First-principles data

formula  symmetry  case  theory  remark  result  expt.
NaK₂As  F4̄3m  -  PBEsol  -  elastic constant C44 8.65 GPa; Poisson's ratio (Hill average) 0.321; longitudinal speed of sound in a polycrystal 3.348 km/s; transverse speed of sound in a polycrystal 1.718 km/s; elastic Debye temperature 187.9 K  -
Zn₂In₄Ca  I4/mmm  -  r²SCAN+SOC  -  volume 23.5 Å³ per atom  -
BaNaAs  P4/nmm  -  r2SCAN  -  volume 30.3 Å³ per atom  -
Co₅As  Cmmm  -  rMS-RPBEl  -  density of states within about 0.2 eV of the Fermi level 0.794 states/eV per atom; spin polarisation near the Fermi level -46.83 %; largest spin moment on one atom 1.566 μB  -
Hf₂ZrSSe₅  P3m1  -  HISS  -  theoretical smallest direct gap 2.254 eV  -
GeSi₅N₈  F4̄3m  -1.6% uniaxial strain along [111]  PBEsol  -  volume 8.4 Å³ per atom  -
Ni₂PdPt  Cmmm  -  r2SCAN  -  volume 13.0 Å³ per atom  -
TiHfN₂Br₂  P2/m  -  LDA  doubtful: it includes the strain energy of another functional's geometry  energy of mixing from TiNBr and HfNBr in the R-3m structure 18.12 meV/atom  -
CaLi₂SiSe₄  I4̄  -  PBEsol  -  static dielectric constant 7.6  -
TiNb3C2P2  P3m1  -  r2SCAN  -  density of states within about 0.2 eV of the Fermi level 0.262 states/eV per atom  -
beta-Sn  I41/amd  +0.8% biaxial strain in the (100) plane  HSE06  without LO-TO splitting  highest zone-center phonon 130 cm⁻¹  unstrained Sn (β-Sn, I41/amd): highest zone-centre phonon = 132.5 cm⁻¹ (Γ5 mode, neutron scattering)
ZnAuNd₂Si₂  P6̄m2  at 4 GPa  optB88-vdW+U+SOC  -  density of states within about 0.2 eV of the Fermi level 0.665 states/eV per atom; largest spin moment on one atom 2.862 μB; largest orbital moment on one atom, in size 0.002 μB  -
ZrVS₃Te  P3m1  on the lattice of HfZrS3Te  HSE06+D3(BJ)  -  magnetic moment 0.27 μB per atom  -
IrTi  Cmmm  -  MACE-MPA-0 (machine-learned potential)  -  volume 14.9 Å³ per atom  IrTi (P4/mmm): volume = 14.74 Å³/atom (diffraction)
W2IrCo  I4/mmm  -  PBEsol  -  elastic constant C13 225.8 GPa; elastic constant C33 560.7 GPa; elastic constant C44 207.8 GPa; Drude plasma energy (mean over directions) 6.668 eV; Drude plasma energy (in the basal plane) 6.906 eV; Drude plasma energy (along c) 6.163 eV  -
MoW₄Nb  C2/m  +3% uniaxial strain along [010]  HISS  -  lowest optical phonon at the zone centre (negative if imaginary) 165.2 cm⁻¹  -